Computed values

monoclinic Br₂S₂Zr [No. 12], atomically thin sheet, 2 layers
functional: DFT (LDA)
calculated energy gap: 1.4 eV

trigonal Fe₅Sn(101̄0) surface [No. 164], 10.6 Å film
functional: HISS
calculated energy gap: 0.0 eV

wolframite-type ferrous tungstate
functional: hybrid DFT (HSE06)
remark: doubtful
calculated energy gap: 1.8 eV

Pt8CuAg [P4/m]
functional: DFT (r2SCAN)
calculated energy gap: 0.0 eV

KCdBiCl6 [P312]
functional: AM05
calculated energy gap: 3.9 eV

Rb2PdF6 [Fm-3m], (111) surface, 14.8 Å film
functional: sX-LDA
calculated energy gap: 5.2 eV

KRb3CdP2 [R3m]
functional: DFT (r2SCAN)
calculated energy gap: 1.0 eV

orthorhombic AlGa₂N₃(100) surface [No. 36], 9.5 Å film
functional: HSE06@PBE
calculated energy gap: 3.5 eV
experiment: AlGa2N3 (alloy, P63mc): band gap = 4.09 eV (film, photoluminescence peak)

Fe₂P₂O₇ (iron(II) diphosphate), thin (010)-oriented layer, about 12 Å thick, with Co for the outermost Fe
functional: HISS
calculated energy gap: 3.9 eV

tetragonal AgGaMg₂S₄(100) surface [No. 121], 5.7 Å film
functional: TASK
calculated energy gap: 3.1 eV

trigonal Nb₂SSeSi [No. 156]
functional: HSEsol
calculated energy gap: 0.0 eV

HoSF [P4/nmm]
functional: hybrid DFT (HSE06)
calculated energy gap: 2.1 eV

BeZn3S4 [P-43m]
functional: OFR2
calculated energy gap: 3.0 eV

monoclinic Cu₃In₂Pd₄ [No. 12]
functional: DFT (r2SCAN)
calculated energy gap: 0.0 eV

rhombohedral CoNi₄ [No. 166]
functional: DFT (r2SCAN)
calculated energy gap: 0.0 eV

triclinic Cd₆Mg₃S₂Te₈Zn [No. 1]
functional: hybrid DFT (HSE06)
calculated energy gap: 1.7 eV

MgZn5S2Se4 [Cm]
functional: hybrid DFT (HSE06)
calculated energy gap: 2.7 eV

Hf7ZrSi2C4 [Cm]
functional: DFT (r2SCAN)
calculated energy gap: 0.0 eV

tetragonal CuGe₂PtSr(100) surface [No. 119], 10.7 Å film
functional: DFT (r2SCAN)
calculated energy gap: 0.0 eV

SnGeSe4 [C2/c]
functional: HSE12
calculated energy gap: 1.1 eV

trigonal In₂Pd₄Ti₃ [No. 164]
functional: r²SCAN+D3(BJ)
calculated energy gap: 0.0 eV

monoclinic HfPdSi [No. 11]
functional: rev-vdW-DF2
calculated energy gap: 0.0 eV

monoclinic Co₂Ir(001) surface [No. 12], 11.6 Å film
functional: DFT-PBEsol
calculated energy gap: 0.0 eV

orthorhombic MgSb₂Sr₂ [No. 36]
functional: DFT-PBEsol
calculated energy gap: 0.8 eV